Calculated properties

1. SnGeSeTe (space group R3m): DFT (PBEsol) volume 26.2 Å³ per atom
2. rock-salt zirconium(III) nitride, (110) surface, 11.4 Å thick film: DFT (PBEsol) work function 2.39 eV [experimental value: ZrN (Fm-3m): work function 3.9 eV]
3. wurtzite BP (space group P63mc): DFT (r2SCAN) volume 11.7 Å³ per atom [experimental value: BP (F-43m): volume 11.68 Å³/atom (diffraction)]
4. Pb$_5$Sb (space group R32), (10$\bar{1}$0) surface, 6.9 Å thick film: DFT-LDA work function 3.85 eV